## C30H18 in P21/c, 4 GPa
r²SCAN+D3(BJ) results
average volume per atom: 7.8 Å³/atom
expt.: C30H18 (P21/c) at ambient pressure: volume = 9.30 Å³/atom (100 K, diffraction)

## Ti4AlN3 in P63/mmc, +2% biaxial strain in the (10-10) plane
r²SCAN+D3(BJ) results
strain-induced change in total energy: 12.46 meV/atom
average in-plane stress (tensile positive): 8.707 GPa

## Ca3LaSe4 in Cmmm, ε = -2.25% along [010], all other strain components zero
vdW-DF-cx results
N(E) within ~0.2 eV of E_F: 0.274 states/eV per atom

## SiSSe in P21/c, uniaxially strained by -1% along [001]
HSE06+D3 results
calculated E_g: 3.86 eV

## GaAl4N2As3 in I-4m2, 6 GPa
HSE results
calculated E_g: 0.00 eV

## CdSnCl6 in R-3
mBEEF results
E_f: -1.12 eV atom⁻¹

## C8H9N3O2S2 in P-1
r²SCAN+D3(BJ) results
E_f: -0.19 eV atom⁻¹

## SrCa6 in R-3
PET-OMat-S (machine-learned potential) results
wavenumber of the lowest-lying optical phonon at the Brillouin zone centre (negative if imaginary): 36.06 cm⁻¹

## Pb5Bi2OSe in P4/mmm
GGA-PBEsol results
K_0: 52 GPa

## YRu2GeC in Cmcm
GGA-PBEsol results
unit-cell edge length a: 3.840 Å
length of lattice vector b: 11.03 Å
c-axis lattice parameter: 7.208 Å
density ρ: 8.174 g/cm^3
average nearest-neighbor distance: 2.138 Å

## FeNbGe2 in Pmmn, 90° spiral spin structure
WC results
maximum atom-resolved spin moment: 2.244 μ_B
energy referenced to the calculation started from parallel spins: 131.2 meV per Fe atom

## TiTaNiAl5 in P4/mmm
vdW-DF results
magnetization M: 0.11 μ_B/atom

## LaLuO3 (lanthanum lutetium oxide) in R-3c
SCAN results
average volume per atom: 14.7 Å³/atom

## Pt3Ni in P4/mmm, uniaxially strained by +0.8% along [001]
EAM (force field) results
average volume per atom: 13.9 Å³/atom

## hexagonal La2O3 in P-3m1, +1% uniaxial strain along [11-20]
PBE0@PBE results
calculated minimum direct band gap: 6.564 eV
expt.: La2O3 (C-form, Ia-3): optical gap = 5.6 eV (film, onset of strong absorption, UV absorption edge)

## 15R-carborundum, +2.25% shear deformation between [11-20] and [1-100]
AK13 results
average electron effective mass: 0.39 m_0
expt.: unstrained SiC (15R, R3m): electron mass = 1 m_e